Computed values

[DFT-PBEsol] stannite Cu2ZnGeSe4 in I-42m: atomic volume = 21.4 Å³/atom; vs measured: volume 21.73 Å³/atom (diffraction)
[optB86b-vdW] Heusler Ni2TiGa: atomic volume = 12.5 Å³/atom; vs measured: volume 12.71 Å³/atom (diffraction)
[vdW-DF2] cubic Mg2Ge: atomic volume = 22.8 Å³/atom
[revPBE+D3] tetragonal TiAu2 in #139: atomic volume = 16.2 Å³/atom; vs measured: volume 16.74 Å³/atom (diffraction)